DFT results

Ca1 Ge4 Ni4 Zr1 (space group C2/m, #12), +1% biaxial strain in the (100) plane | PBEsol | lattice constant a 10.49 Å | lattice constant b 3.968 Å | lattice constant c 7.946 Å | density 7.113 g/cm³ | mean distance to the nearest neighbour 2.447 Å | shortest distance from Ge to its first shell of neighbours 2.283 Å
In1 Li1 O2 (space group P63/mmc, #194) | LDA | volume 13 Å³/atom
Be2 Cd3 Te6 Zn1 (space group P1, #1) | PBEsol | computed band gap 1.4 eV
L10 NiFe (space group P4/mmm, #123) | PBEsol | lattice constant a 2.482 Å | lattice constant c 3.529 Å | density 8.745 g/cm³ | mean distance to the nearest neighbour 2.482 Å | shortest distance from Ni to its first shell of neighbours 2.482 Å | longest distance from Ni to its first shell of neighbours 2.489 Å; vs measured: a = 2.533, c = 3.582 Å (diffraction); NiFe (tetrataenite, P4/mmm): density = 8.28 g/cm³